Computed values

Formula, Space group, Case, Theory, Remark, Result, lab value
TaCo3, P63/mmc, "Rh substituting for Co, 1 in 18", PBEsol, -, substitution energy -0.22 eV, -
Sc3Pd2, P4/mbm, "(100) surface, 3.6 Å film", MS1, doubtful: it includes the strain energy of another functional's geometry, surface energy 1.54 J/m², -
Ti3CoS6, R-3, "neutral S vacancy, 30-atom cell", HSE06, -, density of states within about 0.4 eV of the Fermi level 0.442 states/eV per atom, -
potassium hexaiodoplatinate, P4/mnc, "Se dopant on an I site (SeI) (5-fold site), on 1 of 24 sublattice sites", HSE06, doubtful, computed widest gap near the Fermi level 1.056 eV; computed gap between filled and empty levels 1.056 eV, undoped K2PtI6 (P4/mnc): band gap 1.36 eV (powder)
Ag2 Cs3 K1 Sb2, Pm, "Au dopant on an Ag site (AuAg), on 1 of 8 sublattice sites", HSE06, -, computed widest gap near the Fermi level 1.612 eV; computed gap between filled and empty levels 1.612 eV, -
rhombohedral LaGaO3, R-3c, "W substituting for La, 1 in 6", PBEsol, -, net spin moment of the cell 3 μB; largest spin moment on one atom 1.571 μB, -
Mg2SeS, P-4m2, -, HSE06, doubtful: the differences between the cells may be largely numerical noise or rounding, bulk modulus 52 GPa, -
(100)-oriented Al1 Rh2 Ti1 surface, I4/mmm, d_slab = 6.2 Å, HSE06, -, computed band gap 0.00 eV, -